crystal  symmetry  system  method  mean atomic volume [Å3/atom]  measured
beta-NaFeO2-type magnesium silicon nitride  -  under uniaxial strain of -1.2% in the [010] direction  PET-OMat-S (machine-learned potential)  10.8  -
SnPb<sub>2</sub>SiGe<sub>4</sub>  Amm2  -  GGA-PBE  29.4  -
Sr<sub>2</sub>TiPbO<sub>6</sub>  P4/mmm  at 3 gigapascals  GGA-PBEsol  13.6  -
gallium nitride  -  -  GGA-PBE  11.9  volume = 11.52 Å³/atom (diffraction)
HfTi<sub>2</sub>Si<sub>2</sub>  I4/mmm  -2.4% (110) biaxial strain  PET-OMat-S (machine-learned potential)  16.1  -
Sr<sub>2</sub>TaSnO<sub>6</sub>  P4/mmm  at 5 gigapascals  PET-OMAD-S (machine-learned potential)  13.1  -
molybdenum mononitride  P6<sub>3</sub>mc  -  SevenNet-l3i5 (machine-learned potential)  12.0  -
Hf<sub>3</sub>MoC<sub>4</sub>  Pm-3m  -  MACE-MPA-0 (machine-learned potential)  12.0  -
TiPtSi<sub>2</sub>  Pmn2<sub>1</sub>  -  GGA-PBE  14.6  -
Li<sub>2</sub>MnV<sub>3</sub>O<sub>8</sub>  R3m  under uniaxial strain of -1% in the [0001] direction  GGA-PBE  10.2  -
Ag  Fm-3m  -  GGA-PBE  17.8  volume = 16.87 Å³/atom (diffraction)
Al3BiO6  R3  -  LDA  9.8  -